First-principles data

At the at 0 K, r2SCAN level, zinc-blende BeSe (F-43m) shows a max. clamped EO coefficient r_ij of 0.43 pm/V, a largest clamped electro-optic figure of merit n³r/ε with ε along the field of 0.75 pm/V and a n³r^S in the optimum orientation of 5.6 pm/V.
According to hybrid DFT (HSE06), GeMgO4Pb (Pnma) has a calculated smallest direct band-gap energy E_g,dir of 4.20 eV and a calculated E_gap with SO coupling of 3.91 eV.
According to PET-OMAD, Reuss's bound at 300 K (on a structure that the potential relaxed and DFT didn't), the Zr-Ag-Al compound ZrAgAl (F-43m) has a Reuss bulk modulus at 300 K from a machine-learning interatomic potential of 103 GPa.
According to DFT-PBEsol, Ta3VBC3 (Cmcm) has a net spin moment of 0.00 μ_B/atom.
At the DFT (r2SCAN) level, Cl6LiP (R-3) shows a formation enthalpy of -0.94 eV per atom.
At the r2SCAN, for the best-conducting or the mean polarisation level, the Ca-Ni-Pd compound Ca3NiPd (C2/m) shows a first plasmon energy E_p (best-conducting or mean polarisation) of 7.15 eV.
According to DFT (r2SCAN), the zinc beryllium selenide ZnBe4Se5 (Imm2) has a formation enthalpy of -0.91 eV per atom.
According to r2SCAN, of the electrons alone, 6R-I2Pb has a birefringence Δn of 0.309 and a refractive index of 2.346. Measurements on I2Pb (P-3m1) find a refractive index of 2.7.
According to DFT (r2SCAN), the Ti-Pd-Pt compound Ti2Pd3Pt3 (P6_3/mmc) has a density ρ of 13.94 g/cc, a formation energy ΔE_cp relative to the most competing phases of -28 meV per atom, a cohesive energy of the solid of 5.66 eV per atom and a DOS at the Fermi level of 0.23 per eV per atom.
According to DFT (r2SCAN), Y3Th3H8F13 (R3m) has a formation enthalpy of -2.88 eV per atom.
According to r2SCAN+rVV10, K2NaSbSe4 (I-42m) has a net spin moment of 0.00 μ_B/atom.
According to DFT-PBE, PtBeGe (F-43m) has a formation enthalpy of -0.32 eV per atom.
According to DFT (r2SCAN), CKO6Re (C2) has a density ρ of 2.90 g/cc and a cohesive energy of the solid of 5.40 eV per atom.
According to DFT-PBEsol, gamma''-NbNi3 (compare: structure) has a GGA-PBEsol atomic volume of 11.91 Å^3/atom and an E_form at the PBEsol level of -0.322 eV per atom. Experimentally, it has a volume of 12.14 Å³/atom (diffraction). Experimentally, NbNi3 (δ) has a formation enthalpy of -130 kJ/mol.
At the r2SCAN+rVV10 level, the Ca-Yb compound Ca4Yb (P6_3/mmc) shows a formation enthalpy of 0.02 eV per atom.
At the hybrid DFT (HSE06) level, Sn3SiO8 (Cmmm) shows a calculated electronic band gap of 3.32 eV.
At the DFT (r2SCAN) level, F2OTi (P2/m) shows a density ρ of 3.05 g/cc, a formation energy ΔE_cp relative to the most competing phases of 35 meV per atom and a cohesive energy of the solid of 5.85 eV per atom. Experiment gives F2OTi (cubic, Pm-3m) a density of 3.09 g/cm³ (X-ray diffraction).
At the r2SCAN+rVV10 level, NaTlB2S6 (P1) shows a volume of 20.2 Å^3/atom.
According to r2SCAN+rVV10, the potassium manganese telluride KMnTe2 (I-4m2) has a density ρ of 4.43 g/cc, a formation energy ΔE_cp relative to the most competing phases of 125 meV per atom, a cohesive energy of the solid of 3.07 eV per atom and a DOS at the Fermi level of 0.37 per eV per atom.
At the hybrid DFT (HSE06) level, AgBC4N4 (P-43m) shows a calculated smallest direct band-gap energy E_g,dir of 6.09 eV.
According to hybrid DFT (HSE06), ilmenite NaO3Sb (R-3) has a calculated smallest direct band-gap energy E_g,dir of 4.93 eV, a density ρ of 4.90 g/cc and a formation energy ΔE_cp relative to the most competing phases of -102 meV per atom. As measured, NaO3Sb (R-3) has a band gap of 3.6 eV (ilmenite) and a density of 4.8 g/cm³ (powder, commercial grade, about 95% pure).
At the r2SCAN, at 0 K, by one route level, CsLaNb2O7 (Pmc21) shows a spontaneous polarization of 13.1 μC/cm2.
At the hybrid DFT (HSE06) level, the cadmium gallium aluminum telluride CdGaAlTe4 (I-4) shows a calculated smallest direct band-gap energy E_g,dir of 2.07 eV and a density ρ of 5.19 g/cc.
According to DFT (r2SCAN), ZnGa4As4Te (Imm2) has a formation enthalpy of -0.45 eV per atom.